formula, symmetry, functional, cell volume per atom [Å³ per atom], lab value
A-type gadolinium oxide, -, HSE06 hybrid DFT, 14.2, Gd2O3 (Ia-3): volume = 15.70 Å³/atom (diffraction)
ScPd2Zn2, "P-3m1, #164", DFT (PBEsol), 17.1, -